Calculated properties

the lead bismuth selenide Pb2Bi2Se5 (P-3m1, trigonal) was studied in rev-vdW-DF2, where its average volume per atom equals 29.1 Å³ per atom. Within GGA-PBEsol, intermetallic RuCoNi (Cm, monoclinic) (+2.4% equibiaxial strain in (100)) is found to have an average volume per atom of 11.7 Å³ per atom. Within GGA-PBEsol, intermetallic Ti3Mo3Co7 (R3m, rhombohedral) (-0.75% equibiaxial strain in (11-20)) is found to have an average volume per atom of 12.2 Å³ per atom. intermetallic AgCu5Sn2 (Pm, monoclinic) (+1% equibiaxial strain in (010)) was studied in PET-MAD-S 1.6 (machine-learned potential), where its average volume per atom equals 15.0 Å³ per atom. Within GGA-PBEsol, the potassium lithium manganese oxide KLiMn3O6 (C2, monoclinic) is found to have an average volume per atom of 11.6 Å³ per atom. Within GGA-PBEsol, the lead cadmium selenide Pb2CdSe3 (P-3m1, trigonal) is found to have an average volume per atom of 26.2 Å³ per atom. Within GGA-PBE, ordered BaFe2P1.5As0.5 (Amm2, orthorhombic) is found to have an average volume per atom of 18.4 Å³ per atom. Within DFT-LDA, simple cubic Sn (initial structure: R-3m) is found to have an average volume per atom of 27.0 Å³ per atom. In experiments on Sn (I41/amd), the volume is 27.05 Å³/atom (diffraction).